DFT results

Measurements on LuTaO4 (P2/c) find a volume of 11.92 Å³/atom (diffraction). DFT-PBEsol gives LuTaO₄ (lutetium tantalate) (space group Pmn2₁) a volume per atom of 21.0 Å³ per atom.
PBE+D3(BJ) predicts that MgSnN₂ (magnesium tin nitride) (space group P3m1) has a volume per atom of 14.1 Å³ per atom.
Measurements on Co (P63/mmc) find a volume of 11.07 Å³/atom (diffraction). DFT-PBEsol gives hcp Co (space group P63/mmc) a volume per atom of 10.3 Å³ per atom.
DFT-PBEsol predicts that GaBSb₂ (space group P3m1) has a volume per atom of 22.9 Å³ per atom.
DFT-PBE predicts that Ge11Si (space group P3m1) has a volume per atom of 23.5 Å³ per atom.
When unstrained CuInTe2 (I-42d) is measured, the volume is 29.33 Å³/atom (diffraction). DFT-PBE gives CuInTe₂ (copper indium telluride) (space group C2/m) (biaxially strained by +0.5% in the (100) plane) a volume per atom of 25.4 Å³ per atom.
When Ca3Ni7B2 (R-3m) is measured, the volume is 13.71 Å³/atom (diffraction). DFT-PBE gives Ca₃Ni₇B₂ (space group R3̄m) a volume per atom of 13.5 Å³ per atom.
MACE-MPA-0 (machine-learned potential) predicts that ScSi₂TaO₈ (space group I4̄m2) (biaxially strained by +1.5% in the (110) plane) has a volume per atom of 10.9 Å³ per atom.
In the lab, AlN (P63mc) shows a volume of 10.43 Å³/atom (diffraction). PET-OMAD-S (machine-learned potential) predicts that wurtzite aluminum nitride has a volume per atom of 10.5 Å³ per atom.
Experiment gives WO3 (P21/c) a volume of 13.24 Å³/atom (diffraction). DFT-PBE gives ReO3-type tungsten(VI) oxide a volume per atom of 14.1 Å³ per atom.
DFT-r2SCAN gives ZnInAlO₄ (space group R3m) a volume per atom of 11.2 Å³ per atom.
DFT-r2SCAN predicts that HfGeSi (space group Fdd2) has a volume per atom of 16.7 Å³ per atom.
DFT-PBEsol gives HfZrNbN₃ (space group P3m1) (biaxially strained by +1.6% in the (0001) plane) a volume per atom of 11.4 Å³ per atom.
DFT-PBEsol gives CuSe₃ (space group P4/mmm) a volume per atom of 20.9 Å³ per atom.
DFT-r2SCAN gives Hf₂ZrNiSi₄ (space group Pm) (+2% uniaxial strain parallel to [010]) a volume per atom of 16.3 Å³ per atom.
DFT-PBE gives Y₂GaIn₂As (space group Amm2) (1 GPa) a volume per atom of 23.1 Å³ per atom.